Task: estimate the PET-OMat-S (machine-learned potential) result for Heusler MnFe<sub>2</sub>Si (ε<sub>biax</sub> = +1.6% in the (110) plane).
Answer: volume 11.1 Å³ per atom
Measurements on unstrained MnFe2Si (Fm-3m) find a volume of 10.92 Å³/atom (diffraction).

Task: estimate the PET-OMat-S (machine-learned potential) result for Rb2TlI3 (space group Immm) (+1.5% biaxial strain in the (001) plane).
Answer: energy relative to the unstrained cell 1.209 meV/atom and mean in-plane stress, positive in tension 0.252 GPa

Q: What does PBEsol on HSE06 bands+SOC give for Al1 Ga2 N4 Sc1 (space group P-4m2, #115) (ε<sub>biax</sub> = -2% in the (110) plane)?
A: The electron mobility at 300 K (mean over directions) is 645.5 cm²/(V s), the electron mobility at 300 K (in the strained plane, on average) is 590.1 cm²/(V s), the electron mobility at 300 K (normal to the strained plane) is 756.4 cm²/(V s), the hole mobility at 300 K (mean over directions) is 89.55 cm²/(V s), the hole mobility at 300 K (in the strained plane, on average) is 92.15 cm²/(V s) and the hole mobility at 300 K (normal to the strained plane) is 84.34 cm²/(V s).

Q: What does PET-OMat-S (machine-learned potential) give for As3 Bi1 Ga1 In3 (space group R3m, #160)?
A: The volume is 30.6 Å³ per atom.

Task: estimate the LDA result for LiYNiSi (space group F-43m).
Answer: lowest optical phonon at the zone centre (negative if imaginary) 177.6 cm⁻¹

Q: What does PBEsol give for InGe2NbO8 (space group I-4m2)?
A: The bulk modulus is 205 GPa.

Task: estimate the PBEsol result for cinnabar-type CdTe (space group P3121) (-0.5% uniaxial strain along [1-100]).
Answer: energy relative to the unstrained cell 0.123 meV/atom and uniaxial stress, positive in tension -0.206 GPa

Task: estimate the HSE06 result for ZrNi4Sn (space group F-43m) (on the lattice of ZrNi4Zn).
Answer: density of states within about 0.2 eV of the Fermi level 0.683 states/eV per atom